Calculated properties

| crystal | symmetry | system | functional | volume [Å³ per atom] | expt. |
|---|---|---|---|---|---|
| β-CoAl | - | - | optB88-vdW | 11 | - |
| ordered In0.25Ga0.5Al0.25P | No. 115 | - | LDA | 21 | - |
| Ag | No. 225 | - | optB86b-vdW | 17 | volume = 16.87 Å³/atom (diffraction) |
| T2-MgAl2C2 | - | +1.6% (11-20) biaxial strain | PBE+D3(BJ) | 12 | unstrained MgAl2C2 (P-3m1): volume = 11.49 Å³/atom (298 K, diffraction) |
| Li | No. 229 | +0.8% (001) biaxial strain | MEAM (force field) | 22 | unstrained Li (Im-3m): volume = 21.05 Å³/atom (20 K, diffraction) |
| Ca2Bi | No. 139 | - | LDA | 31 | volume = 30.71 Å³/atom (diffraction) |
| NaNCO | No. 160 | - | LDA | 13 | volume = 13.93 Å³/atom (diffraction) |
| Ga2AlAs3 | I-4m2 | - | PBEsol | 23 | - |